{"formula": "In2Cr2Ti7N8", "sg": "P-3m1", "xc": "DFT (r2SCAN)", "net magnetic moment μ [μB per atom]": 0.00}
{"formula": "(001)-oriented TlScHfSe4 surface", "sg": "Pnma", "xc": "learned potential, on a structure that it relaxed and DFT didn't", "ML-potential ΔE_ads(CO) on the ML-relaxed, not DFT-relaxed, structure [eV]": -0.51}
{"formula": "Sc3Nb2Si3", "sg": "P63/mcm", "xc": "DFT-PBEsol", "calculated density [g/cc]": 4.81, "decomposition energy (negative if stable) [meV per atom]": -16, "N(EF) [per eV per atom]": 0.51}
{"formula": "NaMoNi4Cu2", "sg": "I-4m2", "xc": "DFT (r2SCAN)", "ΔEf [eV per atom]": 0.07}
{"formula": "NaLi2In3Rh4F24", "sg": "R-3", "xc": "DFT (r2SCAN)", "volume [A^3/atom]": 12.7}
{"formula": "LiCu7Mo3O16(ClO4)", "sg": "P1", "xc": "hybrid DFT (HSE06)", "remark": "the magnetic order is undecided", "site magnetic moment (max.) [Bohr magnetons]": 0.75, "saturation magnetic polarisation Js [T]": 0.03}
{"formula": "(110)-oriented Zn2SnSiAs4 surface", "sg": "I-4", "case": "against: TiO2", "xc": "r²SCAN+rVV10", "IE (semilocal DFT) [eV]": 5.19, "semilocal EA [eV]": 4.16}
{"formula": "Zn2PtRu3O12", "sg": "Cmmm", "xc": "DFT (r2SCAN)", "shear modulus [GPa]": 76, "E-modulus [GPa]": 202}
{"formula": "Y4NiTe3", "sg": "P2/c", "xc": "DFT (r2SCAN)", "computed energy band gap [eV]": 0.00}
{"formula": "KLiO", "sg": "P63/mmc", "xc": "hybrid DFT (HSE06)", "volume [A^3/atom]": 13.7}
{"formula": "W4Ni2Rh3Ir7", "sg": "Pm", "xc": "DFT (r2SCAN)", "ΔEf [eV per atom]": -0.30}
{"formula": "CsGaH3", "sg": "P-3m1", "xc": "DFT (r2SCAN)", "volume [A^3/atom]": 21.7}
{"formula": "Si2O(BO3)2", "sg": "P321", "xc": "hybrid DFT (HSE06)", "computed energy band gap [eV]": 7.64}
{"formula": "chalcostibite copper antimony disulphide", "sg": "Pnma", "xc": "hybrid DFT (HSE06)", "computed smallest direct gap [eV]": 1.66, "computed E_gap with SO coupling [eV]": 1.60, "measured": "smallest direct gap 1.6 eV (300 K, optical absorption), optical gap 1.4 eV (taken as an indirect edge, at an unstated temperature, by diffuse reflectance, on a powder)"}
{"formula": "Li2Zr5N7", "sg": "I4/mmm", "xc": "DFT-PBEsol", "bulk modulus [GPa]": 221}
{"formula": "beryllium difluoride", "sg": "R-3m", "xc": "r²SCAN+rVV10", "volume [A^3/atom]": 19.4, "measured": "volume 19.94 Å³/atom (diffraction)"}
{"formula": "AgNi2AlO6", "sg": "C2/m", "xc": "DFT (r2SCAN)", "bulk modulus [GPa]": 93}
{"formula": "NaBeP", "sg": "P63/mmc", "xc": "r²SCAN+rVV10", "ΔEf [eV per atom]": -0.58}
{"formula": "FeNi3Ge4", "sg": "Pm", "xc": "DFT (r2SCAN)", "site magnetic moment (max.) [Bohr magnetons]": 1.75, "saturation magnetic polarisation Js [T]": 0.00, "absolute value of the spin polarization at EF [%]": 0.00, "FM stabilisation energy against the most favourable competing order [meV per magnetic atom]": -5}
{"formula": "(11-22)-oriented Ta6CN2 surface", "sg": "P-31m", "xc": "DFT (r2SCAN)", "surface energy [J m-2]": 3.22}
{"formula": "(110)-oriented LaBiSe surface", "sg": "P4/nmm", "xc": "r²SCAN+rVV10", "surface energy [J m-2]": 0.73}
{"formula": "Sr2Zn3O5", "sg": "Immm", "xc": "the study of doping limits (r²SCAN, against HSE06's band edges)", "n-type doping limit below the conduction band minimum [eV]": -0.36, "E_pin(p-type) − E_VBM [eV]": 0.38}
{"formula": "Os4ZnSi3", "sg": "P4/mmm", "xc": "DFT (r2SCAN)", "volume [A^3/atom]": 12.8}
{"formula": "Ni6Ru2Al7Si2", "sg": "P-3m1", "xc": "DFT (r2SCAN)", "calculated density [g/cc]": 6.28, "E_coh [eV per atom]": 5.03, "N(EF) [per eV per atom]": 0.413}
{"formula": "BeSi4O9", "sg": "Ccc2", "xc": "a search for surface states (r²SCAN)", "computed energy range of the band gap covered by surface states [eV]": 0.51, "computed extension of filled surface states into the gap from the valence band edge [eV]": 0.37, "computed extension of empty surface states into the gap from the conduction band edge [eV]": 0.14}
{"formula": "NaHf5Ti2Si7Te7", "sg": "Cc", "xc": "DFT (r2SCAN)", "volume [A^3/atom]": 24.4}
{"formula": "zinc orthosilicate-II", "xc": "G0W0 with spin-orbit coupling", "computed energy band gap [eV]": 5.72, "measured": "Zn2SiO4 (willemite, R-3): band gap 5.4 eV"}
{"formula": "RaSmCdPSe2", "sg": "Cmcm", "case": "elements: metals", "xc": "DFT (r2SCAN)", "E_form of the lowest-energy stoichiometric antisite pair [eV]": 2.29}
{"formula": "Ta11WB6", "sg": "Cm", "xc": "DFT (r2SCAN)", "net magnetic moment μ [μB per atom]": 0.00}
{"formula": "(20-25)-oriented Zr6CN3 surface", "sg": "R3", "xc": "DFT (r2SCAN)", "surface energy [J m-2]": 2.22}
{"formula": "Sc2Fe2RuAl", "sg": "Cmcm", "xc": "DFT (r2SCAN)", "net magnetic moment μ [μB per atom]": 0.00}
{"formula": "VSb2I2", "sg": "R-3m", "xc": "r²SCAN+rVV10", "shear modulus [GPa]": 14, "E-modulus [GPa]": 35}